According to PBEsol, a neutral strontium antisite on the rhodium site (Sr_Rh) (site 3 of 3) in tetragonal Sr2Rh4NiSb3 (P-4m2) (cell size N_atoms = 30) (remark: doubtful) has a net spin magnetic moment per cell of 0.000 μB.

According to PBEsol, a (100)-oriented film of TaV5C4 (ca. 12 Å thick, in the ordered crystal's own setting, outermost V sites occupied by Nb) has an average nearest-neighbor distance ⟨dNN⟩ of 2.049 Å, a distance between the outermost atomic planes of 10.79 Å and a nearest-neighbor distance between a substituted site and the rest of the film of 2.094 Å.

Measurements on Zr3Ir (I-42m) find a volume of 20.59 Å³/atom (diffraction). At the r2SCAN level, cubic Zr3Ir (Pm-3n) shows an average volume per atom of 20 Å³ per atom.

According to MS2, monoclinic Sc2SbAsO6 (Pm) (remark: doubtful: it includes the strain energy of another functional's geometry) has an enthalpy of mixing ΔH_mix from the R3m end members ScAsO3 and ScSbO3 of 2.967 meV/atom.